Calculated properties

GGA-PBEsol gives Cd2TiSnO6 (space group R3) a computed bandgap of 2.16 eV. GGA-PBEsol predicts that GaSb (space group Pa-3) has a mean density of states in a window of roughly ±0.4 eV centred on EF of 0.181 states/eV per atom. GGA-PBE gives β-GaN an electron band mass of 0.15 mₑ. In experiments on it, the electron mass is 0.15 m_e (zincblende, band edge). GGA-PBE gives a nanosheet of WMoS4 (strained -0.5% along both in-plane axes) a lowest optical phonon frequency at Γ (imaginary shown as negative) of 142.8 cm^-1. WC gives NbMo2 (space group P-3m1) (+2.4% biaxial strain in the (0001) plane) (remark: doubtful) a Fermi velocity averaged over the Fermi surface of 7.220 10⁵ m/s. r²SCAN gives In7AlN7As (space group Pm) a computed bandgap of 0.00 eV. PET-OMAD-S+D3(BJ) (machine-learned potential) gives wurtzite CdSe (space group P63mc) a G_VRH of 13.06 GPa, a polycrystalline Young's modulus (Hill) of 36.35 GPa, a stiffness matrix element C11 of 73.38 GPa, a stiffness matrix element C12 of 50.26 GPa, a stiffness matrix element C13 of 42.57 GPa and a stiffness matrix element C33 of 87.04 GPa. When it is measured, the shear modulus is 15.3 GPa, the Young's modulus is 50 GPa, the C11 is 74.1 GPa, the C12 is 46.09 GPa (wurtzite, single crystal, 298 K, adiabatic), the C13 is 38.9 GPa (hexagonal, single crystal, 298 K) and the C33 is 84.51 GPa (wurtzite, single crystal, 298 K, adiabatic). SCAN gives PbHgSeTe (space group P4/mmm) (at a pressure of 4 GPa) a mean density of states in a window of roughly ±0.2 eV centred on EF of 0.244 states/eV per atom and a Fermi velocity averaged over the Fermi surface of 7.778 10⁵ m/s. r²SCAN gives GeSi3 (space group R3m) (remark: without LO-TO splitting) a highest optical phonon frequency at Γ of 500 cm^-1. Experiment gives Si0.75Ge0.25 (diamond-type random alloy, Fd-3m) a highest zone-centre phonon of 502 cm⁻¹ (film, 300 K, Raman scattering). SevenNet-0 (machine-learned potential) gives RuCo2Cu (space group C2/m) (uniaxial [010] strain of +3.6%) (remark: not the ground state) a cell volume per atom of 12.1 Å3/atom. HSE06@PBE gives Hf3N4 (space group I-43d) a computed bandgap of 2.99 eV. When Hf3N4 (cubic (c-Hf3N4), I-43d) is measured, the band gap is 1.8 eV. PBE+U predicts that Ba4MoCr3O12 (space group I4/mmm) has a length of lattice vector a of 8.065 Å and a c of 8.046 Å. PET-MAD-S 1.6 (machine-learned potential) gives Cs2CuBiF6 (space group P4/mmm) a cell volume per atom of 19.3 Å3/atom. GGA-PBE gives FeAlNAs (space group P3m1) (remark: not the ground state) a mean density of states in a window of roughly ±0.2 eV centred on EF of 0.822 states/eV per atom, a Fermi velocity averaged over the Fermi surface of 3.000 10⁵ m/s, a spin polarization near the Fermi level of -48.06 % and a largest on-site spin moment of 3.193 Bohr magnetons. SevenNet-l3i5 (machine-learned potential) predicts that BaCaPb2O6 (space group P4/mmm) (remark: without LO-TO splitting) has a highest optical phonon frequency at Γ of 602 cm^-1. GGA-PBEsol predicts that CuAlCl4 (space group Cmmm) (at a pressure of 6 GPa) has a computed minimum vertical band gap of 1.673 eV. Experiment gives CuAlCl4 (P-42c) at ambient pressure an optical gap of 4.3 eV (powder, diffuse reflectance edge). r²SCAN gives In5GaAs6 (space group P-4m2) (at a pressure of 1.5 GPa) a cell volume per atom of 26.8 Å3/atom. r²SCAN predicts that Cd5S2Se3 (space group I-4m2) has a computed minimum vertical band gap of 1.100 eV. GGA-PBE gives RuNbO4 (space group Cmmm) (at a pressure of 15 GPa) a mean density of states in a window of roughly ±0.2 eV centred on EF of 0.646 states/eV per atom and a spin polarization near the Fermi level of -11.45 %. GGA-PBEsol predicts that Ta2Ru2IrCo3 (space group C2/m) (-0.75% biaxial strain in the (001) plane) has a length of lattice vector a of 9.028 Å, a lattice parameter b of 5.286 Å, a c of 5.302 Å, a density of 14.86 g/cm^3, a ⟨dNN⟩ of 2.615 Å and a minimum first-shell distance around Ru of 2.615 Å. GGA-PBEsol gives bcc Na a bulk modulus of 8 GPa. In experiments on Na (Im-3m), the bulk modulus is 6.8 GPa (bcc, 298 K). PBE+D3(BJ) predicts that ReSTe (space group R3m) (at 3 GPa) has a mean density of states in a window of roughly ±0.2 eV centred on EF of 0.696 states/eV per atom and a Fermi velocity averaged over the Fermi surface of 3.492 10⁵ m/s. PBE+U predicts that KFe11O17 (space group R3m) has a magnetic moment of 0.17 Bohr magnetons per atom. GGA-PBE gives LaSc2BO6 (space group R32) a length of lattice vector a of 5.284 Å, a c of 15.21 Å, a density of 4.546 g/cm^3 and a ⟨dNN⟩ of 1.804 Å. GGA-PBE predicts that a sheet of HfTaSe4 (+2% uniaxial strain in its plane, at right angles to a shortest lattice vector, other dimensions held) has a mean density of states in a window of roughly ±0.2 eV centred on EF of 0.383 states/eV per atom, a total energy per atom referenced to zero strain of 3.457 meV/atom and a σ2D (uniaxial, tensile positive) of 1.448 N/m. rigid-ion Morse (force field) predicts that Ba2SrO3 (space group P-3m1) (at a pressure of 2 GPa) has a cell volume per atom of 18.9 Å3/atom. PBEsol+D3 predicts that Ga3P2As (space group P3m1) has a bulk modulus of 84 GPa. PET-OMAD-S (machine-learned potential) predicts that TaPtSi2 (space group Pmn21) has an E_f of -0.45 eV/atom. GGA-PBE gives PbRuPAs (space group P3m1) an E_f of 0.08 eV/atom. LDA predicts that PbTiO3 (space group Amm2) has a relative total energy (Pm-3m phase taken as zero) of -14.53 meV/atom. SCAN gives Ag3SbAs2Cl2 (space group Fmm2) (at a pressure of 3 GPa) (remark: doubtful) a mean density of states in a window of roughly ±0.2 eV centred on EF of 0.238 states/eV per atom. GGA-PBE predicts that phase III KNO3 (+3% strain along the [1-100] axis, no transverse cell relaxation) has a computed minimum vertical band gap of 2.980 eV.